First-principles data

At the hybrid DFT (HSE06) level, wurtzite ZnTe [P63mc] shows a calculated smallest valence-to-conduction band gap at the same k-point of 2.294 eV. As measured, ZnTe (P63mc) has a band gap of 2.3 eV (nanostructure, micro-photoluminescence of single nanowires at room temperature).
At the mBJ level, KBiO2 (potassium bismuth oxide) [R-3m, rhombohedral] shows a calculated smallest valence-to-conduction band gap at the same k-point of 2.759 eV.
At the hybrid DFT (HSE06) level, TiSSe [P3m1, trigonal] (using the ZrSSe cell parameters) shows a calculated smallest valence-to-conduction band gap at the same k-point of 0.977 eV.
According to B3LYP, GeSn2N4 [P21/m, monoclinic] has a calculated smallest valence-to-conduction band gap at the same k-point of 2.249 eV.
At the HSE06@PBE level, SrMgCl4 (strontium magnesium chloride) [Cmc21, orthorhombic] shows a calculated smallest valence-to-conduction band gap at the same k-point of 6.261 eV.
At the GW (G0W0@PBEsol) level, InGaN2 (indium gallium nitride) [P3m1, trigonal] shows a calculated smallest valence-to-conduction band gap at the same k-point of 0.987 eV. When In0.5Ga0.5N (alloy, wurtzite, P63mc) is measured, the band gap is 1.75 eV (film, 295 K, optical absorption).
At the PBE0 level, Ga3B2N5 [I-4m2, tetragonal] ([001], [110] shear strain component = +3%) shows a calculated smallest valence-to-conduction band gap at the same k-point of 5.030 eV.
According to GW (G0W0@PBE), InAlP2 (indium aluminum phosphide) [P3m1, trigonal] (-2% isotropic strain within the (11-20) plane) has a calculated smallest valence-to-conduction band gap at the same k-point of 2.248 eV. Experiment gives Al0.5In0.5P (alloy, F-43m) a smallest direct gap of 2.61 eV (film, 6e+17 carriers per cm³, p-type cladding layer in laser structure, photoreflectance).
At the PBE+D3(BJ) level, Mg3Zn3SSe5 [Cm, monoclinic] (+2.25% isotropic strain within the (001) plane) shows a calculated smallest valence-to-conduction band gap at the same k-point of 1.478 eV.
At the PBE0 level, Cs6OBr4 [R-3c, rhombohedral] (-2.25% isotropic strain within the (10-10) plane) shows a calculated smallest valence-to-conduction band gap at the same k-point of 3.847 eV.
At the HSE06@PBE level, GaF3 [R-3c] shows a calculated smallest valence-to-conduction band gap at the same k-point of 6.865 eV. Experimentally, GaF3 (R-3c) has a band gap of 9.8 eV.
At the LDA (VWN) level, RbLuSe2 (rubidium lutetium selenide) [R-3m, rhombohedral] ([11-20], [1-100] shear strain component = +4.5%) shows a calculated smallest valence-to-conduction band gap at the same k-point of 2.099 eV.